Simulation summary

crystal, space group, system, experiment, functional, calculated bandgap energy [eV]
MgCrSi4O10, P4/ncc, -, -, HSE, 4.42
SrCuF6, C2/m, constrained to the CaCuF6 lattice, -, MS-PBEl, 0.00
germanium(IV) bromide, I-42m, pressure: 6 GPa, -, HSE06+D3, 3.48
SnGeBi4Se8, -, 2D sheet, -, HSEsol, 0.20
Ni9ZnSb2, P4/mmm, -, -, WC, 0.00
β-gallium(II) selenide, P6_3/mmc, "[0001] axis strained by +1%, remaining dimensions unchanged", unstrained GaSe (P63/mmc): band gap 2.0 eV, TASK, 2.35
Sc4PSeS2, P2/m, +1% biaxial strain in the (100) plane, -, r²SCAN, 0.00
D03 Fe3Ge, -, ferromagnetic order, -, mBEEF, 0.00